With r2SCAN+rVV10, we obtain for calcium thiocyanate (Ca(SCN)2) (space group C2/m, monoclinic) a density of 2.09 g/cm³, an energy above competing phases of 239 meV/atom and a cohesive energy of 5.25 eV/atom.
Calculations on AsBSi8 (space group I-4, tetragonal) with r²SCAN yield a net magnetic moment of 0.00 μB per atom.
Calculations on Br2OTh (space group P21/m, monoclinic) with r²SCAN yield an electronic permittivity of 3.81, a lowest optical vibration at Γ of 60 cm⁻¹, a highest vibration at Γ, with the longitudinal shift of 578 cm⁻¹ and a mean frequency of the polar vibrations of 106 cm⁻¹.
Calculations on ScIrAs (space group Pnma) with r²SCAN yield a net magnetic moment of 0.00 μB per atom.
Calculations on InMg3S4 (space group P4/mmm, tetragonal) with r2SCAN+rVV10 yield a least plasma energy over polarisations of 0.23 eV, a share of sunlight that a flat surface absorbs of 61 %, a plasmonic quality −ε1/ε2 at 633 nm of 0.00, a reflectance at 633 nm of 9 %, a transmittance of daylight through a film 10 nm thick of 89 % and a contrast of the reflectance between polarisations at 633 nm of 23 points.
Calculations on KP3Zn4 (space group R-3m, rhombohedral) with r²SCAN yield a density of 4.10 g/cm³, an energy above competing phases of -8 meV/atom and a cohesive energy of 2.52 eV/atom.
Calculations on MgRu2Si (space group Fm-3m, cubic) with linear response in PBEsol yield an electron-phonon coupling λ of 0.41.
With an independent-particle absorption spectrum (r2SCAN+rVV10, shifted to HSE06's gap), we obtain for Cl10NiSc6 (space group P-1, triclinic) a birefringence at 589 nm of 0.422, a refractive index at 589 nm of 1.87 and a calculated height of the onset of absorption above the band gap of 0.11 eV.
Calculations on wurtzite-stannite CdGeLi2S4 with HSE yield a calculated least direct gap of 3.46 eV. Experimentally, CdGeLi2S4 (Pmn21) has a band gap of 3.1 eV (powder, diffuse reflectance).
Calculations on ordered K0.5Li0.5F (space group I-42d, tetragonal) with r²SCAN yield a formation energy of -3.00 eV per atom.
Calculations on ClHMg (space group Pnma, orthorhombic) with r²SCAN yield a net magnetic moment of 0.00 μB per atom.
With GGA-PBEsol, we obtain for Mo2CH (space group P4/mmm) a volume of 9.5 Å³ per atom.
With r²SCAN, we obtain for CaCdO6Ti2 (space group R3, rhombohedral) a density of 5.05 g/cm³, an energy above competing phases of 23 meV/atom and a cohesive energy of 5.93 eV/atom.
Calculations on Bi2GeO5 (space group Cmc21, orthorhombic) with r²SCAN yield a hole mass in the heaviest direction of 5.89 mₑ, a holes' distance to the next band at their edge of 0.49 eV, an electrons' least distance to the next band, among the states near their edge of 1.10 eV and a holes' least distance to the next band, among the states near their edge of 0.26 eV.
With r²SCAN, we obtain for Hg7O36Sr5Ti12 (space group Imm2, orthorhombic) an energy above competing phases of 40 meV/atom and a cohesive energy of 5.50 eV/atom.
With r2SCAN+rVV10, we obtain for 1T-silicon ditelluride a net magnetic moment of 0.00 μB per atom.